DFT results

With HSE, we obtain for the Vac(Br)^{0} defect in a sheet of calcium dibromide (supercell of 36 atoms) a theoretical max. energy gap near E_F of 3.979 eV, a theoretical HOMO-LUMO gap of 1.700 eV, a M_tot per cell of 1 μ_B and a maximum site-projected spin moment of 0.090 μ_B.
Experiment gives ZnSnO3 (R-3) an optical gap of 3.7 eV (at an unstated temperature, by optical absorption). Calculations on ilmenite-type ZnSnO3 (R-3) with HSE06@PBE yield a theoretical max. energy gap near E_F of 3.007 eV and a theoretical HOMO-LUMO gap of 3.007 eV.
With GGA-PBEsol, we obtain for the Al(Ge) defect in trigermanium tetranitride (I-43d) (1 in every 12 substituted) a theoretical max. energy gap near E_F of 1.861 eV and a theoretical HOMO-LUMO gap of 0.000 eV.
Calculations on Al2As3Ga2P (Pm) with GGA-PBEsol yield a theoretical max. energy gap near E_F of 0.957 eV and a theoretical HOMO-LUMO gap of 0.957 eV.
Calculations on a neutral F interstitial in WMoO6 (Amm2) (32-atom cell) with HSE06@PBE yield a theoretical max. energy gap near E_F of 1.177 eV, a theoretical HOMO-LUMO gap of 1.177 eV, a M_tot per cell of 1.002 μ_B and a maximum site-projected spin moment of 0.333 μ_B.
With HSE06@PBE, we obtain for MgTe2Zn (R3m) a theoretical max. energy gap near E_F of 2.253 eV and a theoretical HOMO-LUMO gap of 2.253 eV.
Calculations on SnGeSi6 (R3m) with PBE0 yield a theoretical max. energy gap near E_F of 1.397 eV and a theoretical HOMO-LUMO gap of 1.397 eV.
Calculations on Cd2SSe (R3m) with LDA yield a theoretical max. energy gap near E_F of 0.354 eV and a theoretical HOMO-LUMO gap of 0.354 eV.
Calculations on In substituting for Cd in CdZn5STe5 (P3m1) (1 in 4) with GGA-PBEsol (remark: doubtful: the moment doesn't fit the electron count, so bands are partly filled on this k-mesh) yield a theoretical max. energy gap near E_F of 0.371 eV and a theoretical HOMO-LUMO gap of 0.000 eV.
With HSE, we obtain for Ba2O6PbTi (P4mm) a theoretical max. energy gap near E_F of 2.167 eV and a theoretical HOMO-LUMO gap of 2.167 eV.
With HSE06+D3(BJ), we obtain for the Vac(As)^{0} defect (site 2 of 2) in Al2AsP (P-4m2) (supercell of 24 atoms) (remark: doubtful) a theoretical max. energy gap near E_F of 1.199 eV, a M_tot per cell of 0.000 μ_B and a maximum site-projected spin moment of 0.000 μ_B.
With HSE03, we obtain for a neutral Se-on-S antisite (site 3 of 4) in Hf3S4Se2 (P3m1) (36-atom cell) a theoretical max. energy gap near E_F of 0.903 eV and a theoretical HOMO-LUMO gap of 0.903 eV.